DFT results

Task: estimate the DFT-r2SCAN result for ordered Cd0.75Hg0.25S in Amm2, #38 (-0.75% biaxial strain parallel to (010)).
Answer: hole mass (harmonic mean over directions) 0.314 m_e, median energy of the optical transitions 5.636 eV, energy relative to the unstrained cell 0.840 meV/atom and mean in-plane stress, positive in tension -0.589 GPa

Task: estimate the DFT-r2SCAN result for TaTi3V6W2 in R3m.
Answer: lattice constant a 5.072 Å, lattice constant c 24.78 Å, density 9.005 g/cm³ and mean distance to the nearest neighbour 2.673 Å

Q: What does HLE17 give for CaAg2Al in P6_3/mmc, #194?
A: The density of states within about 0.2 eV of the Fermi level is 0.453 states/eV per atom.

Task: estimate the HISS+SOC result for Pb3Cd2S5 in I4/mmm, #139.
Answer: theoretical band gap 0.9 eV

Task: estimate the MACE-MPA-0 (machine-learned potential) result for Be3Zn3SeTe5 in P3m1, #156.
Answer: elastic constant C44 21.06 GPa, Poisson's ratio (Hill average) 0.294, longitudinal speed of sound in a polycrystal 4.213 km/s, transverse speed of sound in a polycrystal 2.276 km/s and elastic Debye temperature 257.3 K

Task: estimate the DFT-HSE06 result for AgZnCdTlS4 in Ama2.
Answer: volume 24 Å³/atom

Task: estimate the DFT-PBEsol result for Mg4ZnS5 in R-3m.
Answer: lowest optical phonon at the zone centre (negative if imaginary) 79.75 cm⁻¹, onset of strong absorption (10 per μm) 3.678 eV, reflectance at 589 nm 22.01 %, refractive index at 589 nm 2.767, extinction coefficient at 589 nm 0.000 and refractive index at 193 nm 2.443

Task: estimate the HSE12s result for Fe2Rh8Zn2SnPb3 in I4/mmm, #139 (ε_[001] = +1.6%, uniaxial) (remark: doubtful: the run may have ended in a false, metastable or unconverged electronic or spin state).
Answer: density of states within about 0.4 eV of the Fermi level 0.293 states/eV per atom, spin polarisation near the Fermi level -27.03 % and largest spin moment on one atom 3.806 μB

Q: What does DFT-PBEsol give for MgLaAgPb2 in I-4m2, #119?
A: The density of states within about 0.2 eV of the Fermi level is 0.588 states/eV per atom.

Q: What does DFT-HSE06 give for beta-tellurium trioxide?
A: The theoretical smallest direct gap is 3.015 eV.

Task: estimate the r2SCAN+rVV10 result for Sn3Br2I4 in P-3m1 (at 6 GPa).
Answer: volume 32 Å³/atom

Task: estimate the DFT-HSE06 result for NbCoCu4 in F-43m (on the lattice of NbIrCu4).
Answer: density of states within about 0.2 eV of the Fermi level 0.402 states/eV per atom, spin polarisation near the Fermi level 27.50 % and largest spin moment on one atom 2.074 μB

Q: What does rev-vdW-DF2 give for VSe2 (vanadium diselenide) in P6_3mc, #186?
A: The density of states within about 0.4 eV of the Fermi level is 0.527 states/eV per atom, the spin polarisation near the Fermi level is -26.58 % and the largest spin moment on one atom is 0.817 μB.

Q: What does DFT-HSE06 give for inverse Heusler Mn2CuSi (remark: doubtful)?
A: The theoretical band gap is 0.0 eV.

Q: What does SevenNet-l3i5 (machine-learned potential) give for EuCu in P6_3/mmc, #194?
A: The lowest optical phonon at the zone centre (negative if imaginary) is 13.26 cm⁻¹.

Q: What does DFT-HSE06 give for CoIn4 in Im-3m, #229 (remark: without LO-TO splitting)?
A: The highest zone-center phonon frequency is 222 cm-1.

Q: What does DFT-r2SCAN give for MnNiZn4Cd2 in P4/mmm, #123?
A: The density of states within about 0.2 eV of the Fermi level is 0.337 states/eV per atom, the spin polarisation near the Fermi level is -13.35 % and the largest spin moment on one atom is 3.707 μB.

Task: estimate the DSH result for ordered Cs0.5Rb0.5Cu2Cl2I in Pm, #6.
Answer: theoretical smallest direct gap 5.221 eV

Task: estimate the TASK result for ordered ZnS0.25Se0.5Te0.25 in P-4m2, #115.
Answer: theoretical band gap 2.6 eV

Q: What does DFT-PBEsol give for Sc4Pd3In in R-3m, #166?
A: The bulk modulus is 110 GPa.

Q: What does DFT-PBEsol give for V5Ni in P6_3/mmc, #194 (+1.8% [1-100]/[0001] shear strain)?
A: The density of states within about 0.4 eV of the Fermi level is 1.188 states/eV per atom, the energy relative to the unstrained cell is 0.916 meV/atom and the shear stress is 1.278 GPa.

Q: What does rVV10 give for SiHF3 (trifluorosilane) in P6_3, #173 (pressure: 8 GPa) (remark: doubtful)?
A: The hole mass (harmonic mean over directions) is 3.315 m_e.

Q: What does DFT-HSE06 give for Cs2TeO2F4 in I4/mmm, #139?
A: The theoretical band gap is 5.3 eV.

Task: estimate the DFT-PBEsol result for MoRuIrO6 in P3m1, #156 (-3.6% biaxial (0001) strain at constant perpendicular cell length).
Answer: mean distance to the nearest neighbour 2.042 Å, shortest distance from Mo to its first shell of neighbours 2.050 Å and longest distance from Mo to its first shell of neighbours 2.115 Å

Q: What does BEEF-vdW give for monoclinic silver carbonate (ε_[100] = +1.5%, uniaxial)?
A: The mean electron effective mass is 0.70 m_e.

Task: estimate the HSEsol result for CdZnS2 in Amm2.
Answer: theoretical band gap 0.8 eV

Task: estimate the PET-OMat-S (machine-learned potential) result for Ag3AuSb4Te4 in P-1, #2 (P-1 ordering, 50% unlike pairs).
Answer: bulk modulus 27 GPa

Q: What does DFT-PBEsol give for IrCo2Ni2Si10 in R3m (at 3 GPa)?
A: The density of states within about 0.4 eV of the Fermi level is 0.237 states/eV per atom.

Q: What does SevenNet-l3i5 (machine-learned potential) give for SnHfSe4 in P-42c, #112?
A: The formation energy is -0.6 eV/atom.

Q: What does DFT-r2SCAN give for Ca2Ir4ZnSn3 in P-4m2, #115?
A: The formation energy is -0.5 eV/atom.

Task: estimate the DFT-HSE06 result for distorted-rutile niobium dioxide in I4_1/a, #88 (pressure: 6 GPa).
Answer: lattice constant a 13.59 Å, lattice constant c 5.902 Å, density 6.086 g/cm³, mean distance to the nearest neighbour 1.937 Å, shortest distance from O to its first shell of neighbours 1.906 Å and longest distance from O to its first shell of neighbours 2.147 Å
As measured, NbO2 (I41/a) at ambient pressure has a = 13.7, c = 5.99 Å (powder neutron diffraction) and a density of 5.9 g/cm³ (X-ray).

Q: What does PET-OMat-S+D3(BJ) (machine-learned potential) give for C7H9N in Fdd2, #43 (pressure: 0.5 GPa)?
A: The volume is 9 Å³/atom.
Measurements on C7H9N (Fdd2) at ambient pressure find a volume of 9.48 Å³/atom (120 K, diffraction).